DFT results

At the PBEsol level, SnCdMgS3 in Cm shows a volume of 20.4 Å³/atom.

According to MACE-MPA-0+D3(BJ) (machine-learned potential), rock-salt CaO in Fm-3m (at 4 GPa) has a volume of 13.3 Å³/atom. In the lab, CaO (Fm-3m) at ambient pressure shows a volume of 13.91 Å³/atom (diffraction).

At the GAM level, LiAlS2 in P-4m2 shows a volume of 19.9 Å³/atom.

According to PET-OMAD-S (machine-learned potential), Al2CaSb2 in R-3m has a volume of 27.8 Å³/atom.

According to MEAM (force field), Cr3Co in Pmmm has a volume of 11.7 Å³/atom.

According to LDA, Al4NP2As in P-4m2 has a volume of 17.4 Å³/atom.

According to PBEsol, Rb2AsOF5 in I4mm (-1% (110) biaxial strain) has a volume of 17.4 Å³/atom.

According to r²SCAN+rVV10, Au3C in R-3m has a volume of 19.0 Å³/atom.